Simulation summary

Hg₂GeSe₄ in I4̄, #82, +1.5% biaxial strain parallel to (100) by CHGNet 0.3.0+D3(BJ) (machine-learned potential) → cell volume per atom 26.6 Å^3/atom; vs experiment: unstrained Hg2GeSe4 (I-4): volume 25.87 Å³/atom (150 K, diffraction)
Zn2SSe in P3m1, +1% biaxial strain in the (0001) plane by HSE06@PBE → computed band gap Eg 2.56 eV
InTe in Fm3̄m, #225 by r²SCAN → density of electronic states g(E) within roughly 0.2 eV on either side of the Fermi level 0.469 states/eV per atom, average vF 9.651 10⁵ m/s
PbBi in P4/mmm, #123, -2% biaxial strain parallel to (110) by PBE → computed band gap Eg 0.00 eV
InAlSb₂ in Amm2, #38 by r²SCAN → cell volume per atom 27.1 Å^3/atom
Cu₂InAlO₄ in P2/m, #10 by SevenNet-0+D3(BJ) (machine-learned potential) (remark: without LO-TO splitting) → highest phonon wavenumber at q = 0 (without LO–TO splitting) 687 cm⁻¹
Li₂H₂SbCl in Pm, #6 by PET-OMat-S (machine-learned potential) → cell volume per atom 19.1 Å^3/atom
zinc-blende CdTe in F-43m, +0.75% biaxial strain in the (001) plane by r²SCAN → lowest q = 0 optical phonon frequency ν_opt (minus sign if imaginary) 135.0 cm⁻¹
Na2BiVO6 in R3 by PBEsol → density ρ 5.675 g/cc, mean nearest-neighbour distance 1.983 Å, a-axis length 5.486 Å, c lattice constant 13.53 Å, average of the 6 shortest interatomic distances from the V site 1.897 Å
CdZnS2 in F-43m by LDA → energy relative to the ordered P4̄m2 structure 13.93 meV atom⁻¹
BAs in P6₃/mmc, #194, +4.5% axial strain along [112̄0] at fixed cross-section by LDA → lowest q = 0 optical phonon frequency ν_opt (minus sign if imaginary) 29.06 cm⁻¹
FeSi-type RuSi in P213 by PBEsol → cell volume per atom 12.9 Å^3/atom
ThAu₂ in P6/mmm, #191 by MACE-MPA-0 (machine-learned potential) → formation energy per atom -0.72 eV atom⁻¹
Mn3Co6In2Sb in P-3m1 by PET-OMat-S (machine-learned potential) → lowest q = 0 optical phonon frequency ν_opt (minus sign if imaginary) 78.91 cm⁻¹
Ga₃Al₃As₂N₄ in Cm, #8 by PET-OMat-S (machine-learned potential) → formation energy per atom -0.61 eV atom⁻¹
zinc-blende BP by PBE+D2 → computed direct band gap 3.432 eV; vs experiment: BP (F-43m): smallest direct gap 4.25 eV (film, photo- and electroreflectance)
Pd₂Au₃Cu₂Si₃ in P2/m, #10, +0.8% [010] uniaxial strain by MACE-MPA-0 (machine-learned potential) → cell volume per atom 15.8 Å^3/atom
VSSe in P6̄m2, #187, +1% biaxial strain parallel to (0001) by PBE+D3(BJ) → net magnetization 0.26 μB per atom
fluorite-type PtAl₂ by WC → computed band gap Eg 0.00 eV; vs experiment: band gap 0 eV (a metal, no gap)
FeF₂ in P4₂/mnm, #136, with the lattice vectors of CoF₂ by HSE06 → net magnetization 1.33 μB per atom; vs experiment: FeF2 (amorphous): saturation moment per atom 1.3 μB (film, approximate; saturated at high field, below 21 K, magnetization)
cubic perovskite BaZrO₃, -1.6% [110] uniaxial strain by vdW-DF-cx → computed band gap Eg 3.00 eV; vs experiment: unstrained BaZrO3 (cubic perovskite, Pm-3m): band gap 4.74 eV (UV-visible transmittance)
TaNbC in P3m1, -1.5% biaxial strain in the (0001) plane by PBEsol → density of electronic states g(E) within roughly 0.2 eV on either side of the Fermi level 0.289 states/eV per atom, strain-induced change in total energy 11.01 meV atom⁻¹, mean in-plane stress σ∥ (positive = tensile) -8.609 GPa
CaLaScO₄ in I4mm, #107 by SevenNet-l3i5 (machine-learned potential) → formation energy per atom -2.75 eV atom⁻¹
Sr2RuNbO6 in P4/mmm by SevenNet-0 (machine-learned potential) (remark: without LO-TO splitting) → highest phonon wavenumber at q = 0 (without LO–TO splitting) 703 cm⁻¹
Al2Cu in P-3m1 by EAM (force field) (remark: doubtful: it relaxed to a cell whose proportions differ from the given one's by over 8%; without LO-TO splitting) → highest phonon wavenumber at q = 0 (without LO–TO splitting) 277 cm⁻¹
YScAuGa in P4̄3m, #215, under 1.5 GPa pressure by PBEsol → cell volume per atom 20.2 Å^3/atom
Sr₂ZnBi₂ in Ibam, #72 by PBE+D3 → cell volume per atom 33.9 Å^3/atom
CuAu₂In₃ in P3m1, #156 by PBEsol (remark: doubtful) → density of electronic states g(E) within roughly 0.2 eV on either side of the Fermi level 0.372 states/eV per atom
PbGe₃ in P6₃mc, #186 by revPBE (remark: doubtful: it includes the strain energy of another functional's geometry) → formation energy per atom 0.22 eV atom⁻¹
YAlO₃ in R32, #155 by r²SCAN → isotropic shear modulus μ (Hill approximation) 81.20 GPa, VRH Young's modulus 212.9 GPa, C11 333.6 GPa, C12 160.0 GPa, C13 124.1 GPa
BaSrZr₂O₆ in R3m, #160, +0.75% biaxial strain parallel to (0001) by HSE06@PBE → computed band gap Eg 5.13 eV
Ba₂AsTaO₆ in Fm3̄m, #225 by LDA → Poisson's ratio (Hill) 0.286, longitudinal wave speed cL in a polycrystal 6.023 km s⁻¹, isotropic aggregate VS 3.298 km s⁻¹, elastic-constant Debye temperature TD 457.1 K, orientationally averaged effective hole mass (harmonic average) 0.325 m0